Calculated properties

calcium zirconium oxide (CaZrO3) [R-3, no. 148] was studied in HSE06, where its volume equals 13.6 Å³ per atom. In the lab, CaZrO3 (Pm-3m) shows a volume of 12.99 Å³/atom (diffraction). C11b Cr2Al [I4/mmm, no. 139] (-2% [100] uniaxial strain) was studied in SCAN, where its volume equals 12.1 Å³ per atom. Within PET-OMAD-S (machine-learned potential), Zr4Pt4PbGeSn2 [Cm, no. 8] is found to have a volume of 20.9 Å³ per atom. Pb5SSe3Te [I4mm] (-1.5% uniaxial strain along [001]) was studied in LDA, where its volume equals 27.9 Å³ per atom. FePdCu2 [P4mm, no. 99] (-1% [100] uniaxial strain) was studied in MACE-MPA-0 (machine-learned potential), where its volume equals 12.9 Å³ per atom. Within r2SCAN, AuAlSe2 [C2/c, no. 15] is found to have a volume of 22.2 Å³ per atom. Cd4HgS5 [I-4, no. 82] was studied in PBEsol, where its volume equals 24.8 Å³ per atom. MgSc4Zr [P4/mmm] was studied in optB88-vdW, where its volume equals 23.4 Å³ per atom. Ge8Si7C [R3m, no. 160] was studied in PBEsol, where its volume equals 20.2 Å³ per atom. Within LDA, chalcopyrite CuBSe2 is found to have a volume of 16.1 Å³ per atom. Within PBEsol+U, Sc3ZnO [P63/m, no. 176] is found to have a volume of 16.4 Å³ per atom. BaZn2SiGe [Imm2, no. 44] was studied in MS2, where its volume equals 20.8 Å³ per atom. Within HSE06, ScCdNi4 [F-43m, no. 216] (-2% [001] uniaxial strain) is found to have a volume of 13.2 Å³ per atom. Hf2CuSn [P4/mmm] was studied in HSE12s, where its volume equals 19.5 Å³ per atom. Within SCAN, ScTa2 [Fd-3m, no. 227] is found to have a volume of 20.1 Å³ per atom. Within rev-vdW-DF2, Sc2InAlN4 [Cmmm, no. 65] is found to have a volume of 11.0 Å³ per atom.